Simulation summary

Hf2Se (#194)
functional: HSE06
remark: doubtful: it includes the strain energy of another functional's geometry
E_f: -1.0 eV/atom

Sc4Pb5Ge3 (#8)
functional: optPBE-vdW
E_f: -0.3 eV/atom

2H-YCuO2
functional: r²SCAN+D3(BJ)
remark: doubtful: it includes the strain energy of another functional's geometry
E_f: -2.6 eV/atom

Cu8Pt3 (#12)
functional: PBEsol
E_f: -0.1 eV/atom

TaAs (#63)
functional: MS-B86bl
remark: doubtful: it includes the strain energy of another functional's geometry
E_f: -0.5 eV/atom

LaScCuNi3 (#156)
functional: PET-OMat-S (machine-learned potential)
E_f: -0.3 eV/atom

LiSrAs (#62)
functional: PBEsol+D3
remark: doubtful: it includes the strain energy of another functional's geometry
E_f: -1.2 eV/atom

Nb3CoRu2Si3 (#38)
functional: MACE-MPA-0 (machine-learned potential)
E_f: -0.7 eV/atom

Sc3Te2S2 (#12)
functional: r²SCAN+SOC
remark: doubtful: it includes the strain energy of another functional's geometry
E_f: -1.8 eV/atom

MgPt3 (#65)
functional: r2SCAN
E_f: -0.6 eV/atom
lab value: MgPt3 (Pm-3m): formation enthalpy -178 kJ/mol (at 298 K, by solution calorimetry)

UV2O6 (#12)
functional: PBEsol
E_f: -2.7 eV/atom

Ti3VO6 (R3)
functional: r2SCAN
E_f: -3.1 eV/atom

CuAg3Cd2Ge2S4Se4 (#5)
functional: PBEsol+D3
remark: doubtful: it includes the strain energy of another functional's geometry
E_f: -0.3 eV/atom

InAl4GaTe3Se3 (#8)
functional: rev-vdW-DF2
E_f: -0.5 eV/atom

Ti2Sn3SSe9 (Cm), sheet, 1 layer
functional: rVV10
E_f: -0.5 eV/atom

Ca2Rh2SnSiN2 (#11)
functional: PET-OMAD-S (machine-learned potential)
E_f: -0.8 eV/atom

Fe2Co3Pt2 (C2/m)
functional: AM05
remark: doubtful: it includes the strain energy of another functional's geometry
E_f: 0.0 eV/atom

La2GaSi3 (Fmmm)
functional: r²SCAN+SOC
E_f: -0.7 eV/atom

Mg4Zn3CdS8 (#1)
functional: r2SCAN
E_f: -1.3 eV/atom

Ge8Sn4SeSTe10 (#8)
functional: r2SCAN
E_f: -0.1 eV/atom

La4O (Pm-3m)
functional: PBEsol
E_f: -1.2 eV/atom

Mn2CuCoSe4 (#111)
functional: TM
remark: doubtful: it includes the strain energy of another functional's geometry
E_f: -0.3 eV/atom

Ti3CuZn2CdSi2 (#38)
functional: PBEsol
E_f: -0.3 eV/atom

Mg2ZnO3 (#129)
functional: HSE06
E_f: -2.4 eV/atom

InAl4P5 (#8)
functional: AM05
remark: doubtful: it includes the strain energy of another functional's geometry
E_f: -0.5 eV/atom

Zr2WTiTe8 (C2/m), sheet, 1 layer
functional: r²SCAN+rVV10
remark: doubtful: it includes the strain energy of another functional's geometry
E_f: -0.6 eV/atom

ZrTeHI (R3m), sheet, 1 layer
functional: LDA
remark: doubtful: it includes the strain energy of another functional's geometry
E_f: -1.0 eV/atom

Pt12SnPb3 (#229)
functional: r2SCAN
E_f: -0.2 eV/atom

Cs2WOBr2Cl3 (#42)
functional: r2SCAN
E_f: -1.7 eV/atom

CeTeCl (P4/nmm)
functional: PET-OMat-S (machine-learned potential)
E_f: -1.9 eV/atom

Ba2SnBi2 (#12)
functional: r2SCAN
E_f: -0.8 eV/atom

MgZn6Ga2 (#71)
functional: PBEsol
E_f: 0.0 eV/atom